First-principles data

CHGNet 0.3.0 (machine-learned potential) run on RbCaCl3 in I4/mcm, (100) surface, 11.0 Å film finished: surface energy = 0.21 J/m²
r²SCAN run on Rb₂NiSb₂ in Cmcm, (100) surface plane, 7.3 Å slab finished: mean distance to the nearest neighbour = 2.887 Å, distance between the film's outermost nuclei = 5.301 Å, shortest distance between two atoms = 2.505 Å
GGA-PBEsol run on Rb₂CuCl₂Br₂ in Cmce, (110) surface plane, 9.8 Å slab finished: ionization potential = 5.51 eV
PET-MAD-S 1.6 (machine-learned potential) run on Si₃Ge₂C in Cmc2₁ finished: transverse speed of sound in a polycrystal = 4.366 km/s, elastic Debye temperature = 562.1 K
PET-OMat-S (machine-learned potential) run on fluorite-type platinum dialuminide, Pt-site Mg (MgPt), 1 in every 8 substituted finished: substitution energy = 3.62 eV
r²SCAN run on Ti6PtGe2 in P-62m, neutral Ge vacancy, 27-atom cell, from the pure elements finished: defect formation energy = 4.04 eV
AM05 run on PbSi₂C₃ in P3m1, Si-site P (PSi) (site 1 of 4), 1 in every 12 substituted (remark: doubtful: it includes the strain energy of another functional's geometry) finished: substitution energy = 1.57 eV
PET-OMat-S (machine-learned potential) run on Mn₄CuS₈ in F4̄3m (remark: not the ground state; without LO-TO splitting) finished: top optical phonon = 378 cm⁻¹
HLE16 run on dibismuth tritelluride, Te-site Br (BrTe) (site 2 of 3) in a sheet, 1 in every 18 substituted (remark: doubtful) finished: work function = 4.96 eV
r²SCAN run on BaLa₅Sb₆ in C2/m, (010) surface plane, 6.9 Å slab finished: work function = 3.79 eV
RS-DDH run on sillimanite (Al₂SiO₅), O-site As (AsO) (next to 1 Si), 1 in every 20 substituted (remark: doubtful) finished: computed widest gap near the Fermi level = 3.168 eV [measured: undoped Al2SiO5 (Pnma): band gap = 9.1 eV (single crystal, XPS valence edge plus core-level electron energy loss onset)]
r²SCAN+rVV10 run on Ca3NiIn3Ge2 in P-62m, (10-10) surface, 18.9 Å film finished: work function = 3.34 eV
GGA-PBEsol run on VCrB₂ in Amm2 finished: density of states within about 0.4 eV of the Fermi level = 0.532 states/eV per atom
GGA-PBEsol run on germanium(IV) oxide, (001)-oriented slab, roughly 10 angstroms thick finished: electron affinity = 5.59 eV
GGA-PBEsol run on BaRhIrSn₂ in P4/nmm, (100) surface plane, 4.6 Å slab finished: density of states within about 0.2 eV of the Fermi level = 0.597 states/eV per atom
rev-vdW-DF2 run on CaRuSn, (100) film, about 9 Å thick (on the ordered crystal's own axes), with Cd for the outermost Ca (remark: doubtful: a label or description may not fit the structure that was computed) finished: work function = 4.45 eV
HSE06 run on ZrNb₄Mn₅ in P4/mmm, (110) surface plane, 4.3 Å slab finished: net moment = 0.93 μB per atom
optB86b-vdW run on RhPCl₂ in P3m1 (remark: doubtful: it includes the strain energy of another functional's geometry) finished: energy of formation = -0.87 eV per atom
r²SCAN run on Ca₂ScRh₇P₃ in I4̄m2, Ca-site Y (YCa), 1 in every 4 substituted finished: substitution energy = -1.09 eV
HISS run on scheelite lithium yttrium tetrafluoride, (101) surface plane, 9.3 Å slab (remark: doubtful: the cell's symmetry or starting geometry may have kept it from a lower structure) finished: ionization potential = 10.39 eV
HSE06 run on ZrPbO₄ in I4₁md, (110) surface plane, 4.9 Å slab finished: electron affinity = 5.91 eV
r²SCAN+rVV10 run on Rb₃TaS₂Se₂ in Fmm2, S-site As (AsS), x_As = 25% finished: net spin moment of the cell = 1 μB, largest spin moment on one atom = 0.375 μB
PBEsol+DMFT run on La₂Co₃Ir in R3̄m finished: largest lasting moment of a d shell in the paramagnet = 0.453 μB, largest instantaneous moment of a d shell = 1.528 μB, mass enhancement of the quasiparticles = 1.695
HSE06 run on Cs₂SrZn₂Se₄ in C2/m, (010) surface plane, 4.2 Å slab finished: ionization potential = 4.88 eV